Calculated properties

SiO2 [Pna21], +1.6% uniaxial strain along [001] by RPBE → calculated smallest valence-to-conduction band gap at the same k-point 5.850 eV; vs measured: unstrained SiO2 (P42/mnm): optical gap = 8.75 eV (single crystal, 290 K, optical absorption threshold)
TaVO5 [P21/m, #11], under biaxial strain of +2% in the (100) plane, other dimensions fixed by PW91 → calculated smallest valence-to-conduction band gap at the same k-point 1.503 eV
In2GeSiO7 [Cm, #8], +1.2% biaxial strain parallel to (001) by GGA-PBE → calculated smallest valence-to-conduction band gap at the same k-point 2.125 eV
ordered In1.5Ga0.5O3 [R3, #146], under biaxial strain of +2% in the (0001) plane, other dimensions fixed by HSE06@PBE → calculated smallest valence-to-conduction band gap at the same k-point 2.681 eV
GeSc2Se2Te2, nanosheet by r2SCAN+rVV10 (remark: doubtful: the gap is so narrow that the bands may be crossed or inverted) → calculated smallest valence-to-conduction band gap at the same k-point 0.216 eV
Sr2TiSnO6 [P4/mmm, #123] by PBEsol0 → calculated smallest valence-to-conduction band gap at the same k-point 4.562 eV
rock-salt NaF [Fm-3m], +2% uniaxial strain along [110], other dimensions held by GW (G0W0 from PBE) → calculated smallest valence-to-conduction band gap at the same k-point 10.21 eV; vs measured: unstrained NaF (Fm-3m): band gap = 11.5 eV
Sc2PbS4 [Pnma, #62], +1.2% biaxial strain parallel to (001) by PBE0 → calculated smallest valence-to-conduction band gap at the same k-point 3.329 eV
GeSiO4 [Cmmm] by vdW-DF-cx → calculated smallest valence-to-conduction band gap at the same k-point 2.458 eV
Tl3AsSe3 [R3m], -2% biaxial strain in the (10-10) plane by GGA-PBE → calculated smallest valence-to-conduction band gap at the same k-point 0.933 eV; vs measured: unstrained Tl3AsSe3 (R3m): band gap = 1.3 eV
La2ScAlO6 [R-3, #148], +0.8% biaxial strain parallel to (0001) by HSEsol → calculated smallest valence-to-conduction band gap at the same k-point 6.174 eV
SrCaTi2O6 [I-42m] by B3LYP → calculated smallest valence-to-conduction band gap at the same k-point 4.055 eV
Ge2SiN4 [Cc, #9], -2% axial strain in the [010] direction by HSE → calculated smallest valence-to-conduction band gap at the same k-point 4.387 eV
ordered KI0.5Br0.5 [P4/mmm, #123] by HSE → calculated smallest valence-to-conduction band gap at the same k-point 5.175 eV
Cu3NbSe2S2 [Cmm2, #35] by GW (G0W0 from PBE) → calculated smallest valence-to-conduction band gap at the same k-point 2.741 eV
hexagonal BN, -1.6% axial strain in the [0001] direction by PBE0@PBE → calculated smallest valence-to-conduction band gap at the same k-point 5.441 eV; vs measured: BN (hexagonal layered, P63/mmc): smallest direct gap = 6.36 eV (film, 300 K, photocurrent excitation spectroscopy)
P, sheet, +1.6% biaxial strain in its plane by vdW-DF-C09 → calculated smallest valence-to-conduction band gap at the same k-point 0.891 eV
Pb3HfTi2O9 [P-3m1, #164], -1% biaxial strain parallel to (10-10) by GGA-PBE → calculated smallest valence-to-conduction band gap at the same k-point 2.269 eV
SnSi5Ge6 [C2], +1% uniaxial strain along [010] by GFN1-xTB (tight binding) → calculated smallest valence-to-conduction band gap at the same k-point 0.484 eV
VSbO5 [Amm2, #38], [001], [010] shear strain component = +6.75% by HSEsol → calculated smallest valence-to-conduction band gap at the same k-point 2.497 eV
NaSbO3 [Pm-3m, #221] by HSE03 → calculated smallest valence-to-conduction band gap at the same k-point 2.159 eV; vs measured: NaSbO3 (ilmenite, R-3): band gap = 3.6 eV
Li2BiNbO6 [R3, #146], -0.5% biaxial strain parallel to (0001) by PBE0@PBE → calculated smallest valence-to-conduction band gap at the same k-point 3.993 eV
ordered CuAlSe1.5Te0.5 [C2, #5], ε = +1.6% along [100], all other strain components zero by GGA-PBEsol → calculated smallest valence-to-conduction band gap at the same k-point 0.843 eV
MgGeO3 [Cm, #8] by GGA-PBE (remark: doubtful: the gap is so narrow that the bands may be crossed or inverted) → calculated smallest valence-to-conduction band gap at the same k-point 0.218 eV; vs measured: MgGeO3 (Pbca): optical gap = 5.68 eV (polycrystal, 295 K, diffuse reflectance)